Simulation summary

Calculations on monoclinic CrMnO8V2 (space group C2/m) with MACE-MPA-0 (machine-learned potential) yield an atomic volume of 12.6 A^3/atom.
With SevenNet-l3i5 (machine-learned potential), we obtain for CeCuSn (space group P63mc) an atomic volume of 23.2 A^3/atom. In experiments on CeCuSn (P63/mmc), the volume is 23.84 Å³/atom (diffraction).
With DFT (PBEsol), we obtain for rhombohedral Cd2HgMg2Te5 (space group R3m) an atomic volume of 34.0 A^3/atom.
Calculations on diamond-cubic Ge (space group Fd-3m) with DFT (r2SCAN) yield an atomic volume of 22.9 A^3/atom. When it is measured, the volume is 22.64 Å³/atom (298 K, diffraction).
Calculations on trigonal CaO2SeTi (space group P3m1) with MACE-MPA-0 (machine-learned potential) yield an atomic volume of 15.2 A^3/atom.
With MACE-MPA-0+D3(BJ) (machine-learned potential), we obtain for trigonal ordered MoSe1.5Te0.5 (space group P3m1) (-1% uniaxial strain along [11-20]) an atomic volume of 21.2 A^3/atom.
Calculations on trigonal Ge2NiRu2Si (space group P3m1) (at 9 GPa) with DFT (PBEsol) yield an atomic volume of 12.5 A^3/atom.
Calculations on orthorhombic BCoFe (space group Amm2) (+1.5% uniaxial strain along [100]) with PET-OMat-S (machine-learned potential) yield an atomic volume of 8.9 A^3/atom.
With PW91, we obtain for trigonal AlAs2Ga2P (space group P3m1) (+2.4% uniaxial strain along [0001]) an atomic volume of 23.1 A^3/atom.
Calculations on SnSi4C3Ge2 (space group R3m) (at 2 GPa) with GFN1-xTB (tight binding) yield an atomic volume of 15.6 A^3/atom.
Calculations on tetragonal CuN2RbSc (space group P-4m2) with DFT (LDA) yield an atomic volume of 17.7 A^3/atom.
Calculations on rhombohedral Ba2LaO6Ta (space group R-3) with PET-OMat-S (machine-learned potential) yield an atomic volume of 16.6 A^3/atom.